Simulation summary

## HfTiCu3 [P4mm], 1 + 1 superlattice
GGA-PBEsol results
density: 9.620 g/cm³
mean distance to the nearest neighbour: 2.602 Å
lattice constant a: 3.180 Å
lattice constant c: 14.24 Å
mean distance from Ti to its 10 nearest neighbours: 2.704 Å
mean distance from Hf to its 10 nearest neighbours: 2.791 Å

## CdTiO3 [R3c]
HSE06 results
density: 6.126 g/cm³
mean distance to the nearest neighbour: 1.935 Å
lattice constant a: 5.349 Å
lattice constant c: 13.67 Å
mean distance from Cd to its 6 nearest neighbours: 2.357 Å
observed: CdTiO3 (orthorhombic, Pnma): density = 6.5 g/cm³ (298 K)

## Fe2C (diiron carbide) [#58]
GGA-PBEsol results
density: 7.561 g/cm³
mean distance to the nearest neighbour: 1.891 Å
lattice constant a: 4.242 Å
lattice constant b: 4.599 Å
lattice constant c: 2.785 Å
mean distance from Fe to its 3 nearest neighbours: 1.898 Å
observed: Fe2C (Pnnm): a = 4.318 Å (nanostructure, quoted experiment, on the paper's own axes); Fe2C (phase not stated): density = 7.16 g/cm³ (X-ray density)

## PtAuIn3 [#13], superlattice, 2/2 stacking
r²SCAN results
density: 11.46 g/cm³
mean distance to the nearest neighbour: 2.752 Å
lattice constant a: 5.751 Å
lattice constant b: 9.067 Å
lattice constant c: 8.200 Å
β of the conventional cell: 92.99 °

## Al2AsP [#187], superlattice, 3/3 stacking
r²SCAN results
density: 3.902 g/cm³
mean distance to the nearest neighbour: 2.559 Å
lattice constant a: 3.660 Å
lattice constant c: 17.59 Å
mean distance from P to its 6 nearest neighbours: 2.545 Å
mean distance from As to its 6 nearest neighbours: 2.599 Å

## HgGeBi2 [#122]
r²SCAN results
density: 8.176 g/cm³
mean distance to the nearest neighbour: 2.804 Å
lattice constant a: 6.640 Å
lattice constant c: 12.74 Å
mean distance from Bi to its 4 nearest neighbours: 2.838 Å

## TiSnS4 [C2/m]
r²SCAN+D3(BJ) results
density: 3.833 g/cm³
mean distance to the nearest neighbour: 2.470 Å
lattice constant a: 13.09 Å
lattice constant b: 3.532 Å
lattice constant c: 6.229 Å
β of the conventional cell: 117.5 °

## WCo5 [#65]
GGA-PBEsol results
density: 12.14 g/cm³
mean distance to the nearest neighbour: 2.448 Å
lattice constant a: 3.529 Å
lattice constant b: 10.51 Å
lattice constant c: 3.528 Å
mean distance from Co to its 12 nearest neighbours: 2.486 Å

## MoWCr10 [#47], superlattice, 1/1 stacking
r²SCAN results
density: 9.162 g/cm³
mean distance to the nearest neighbour: 2.444 Å
lattice constant a: 2.894 Å
lattice constant b: 4.097 Å
lattice constant c: 12.22 Å
mean distance from Mo to its 8 nearest neighbours: 2.531 Å

## Rh4Co2Al3Pt3 [#65], superlattice, 2/2 stacking
GGA-PBEsol results
density: 12.40 g/cm³
mean distance to the nearest neighbour: 2.549 Å
lattice constant a: 3.955 Å
lattice constant b: 11.85 Å
lattice constant c: 13.66 Å
mean distance from Al to its 8 nearest neighbours: 2.518 Å

## Al4N2PAs [#38]
r²SCAN results
density: 3.309 g/cm³
mean distance to the nearest neighbour: 2.069 Å
lattice constant a: 3.489 Å
lattice constant b: 7.036 Å
lattice constant c: 9.887 Å
mean distance from Al to its 2 nearest neighbours: 1.990 Å

## rock-salt potassium chloride
r²SCAN results
density: 1.987 g/cm³
mean distance to the nearest neighbour: 3.147 Å
lattice constant a: 6.293 Å
mean distance from Cl to its 6 nearest neighbours: 3.147 Å
observed: density = 1.98 g/cm³ (cubic, 298 K), a = 6.29 Å (300 K)